PbSnPSb (R3m, rhombohedral) | revPBE+D3(BJ) | m_e*: 0.36 m_0
CGeSi (Imma, orthorhombic) | RPBE | formation enthalpy: 0.71 eV/atom
Mg6S2SeTe3 (Cm) | DFT-PBEsol | m_e*: 0.20 m_0
Cd2PI (P3m1, trigonal), under biaxial strain of -1.6% in the (0001) plane | rev-vdW-DF2 | energy relative to the unstrained structure: 5.244 meV atom⁻¹ | avg. in-plane stress (+ = tension): -1.545 GPa
LiBS2 (R3m), at 6 GPa | AM05 | mean atomic volume: 13.9 Å³ per atom
ordered Si0.5Sn0.5 (Pmma, orthorhombic), under biaxial strain of -0.8% in the (001) plane | PET-MAD-S 1.6 (machine-learned potential) (remark: without LO-TO splitting) | highest phonon wavenumber at q = 0 (without LO–TO splitting): 438 cm-1
Ba2CaWS6 (I4/m, tetragonal), (100) plane strained biaxially by +3%, remaining dimensions unchanged | DFT-PBEsol | avg. in-plane stress (+ = tension): 3.638 GPa
Mg2HgZnO4 (P4mm, tetragonal) | PBE+D3 (remark: doubtful: it includes the strain energy of another functional's geometry) | formation enthalpy: -1.66 eV/atom
CsGeClI2 (Pmmm, orthorhombic) | DFT-PBEsol | m_e*: 0.81 m_0
YAlO3 (R32, rhombohedral) | DFT-r2SCAN | mean atomic volume: 11.4 Å³ per atom; vs experiment: YAlO3 (P63/mmc): volume 12.34 Å³/atom (diffraction)
SnP (I4mm, tetragonal) | DFT (LDA) | D(E) averaged from about 0.2 eV below to about 0.2 eV above E_F: 0.243 states/eV per atom | average band velocity magnitude at E_F: 13.79 10⁵ m/s | structural energy difference relative to the P-3m1 form: -60.31 meV atom⁻¹
cubic Li2S | DFT (LDA) | mean atomic volume: 14.4 Å³ per atom; vs experiment: volume 15.62 Å³/atom (diffraction)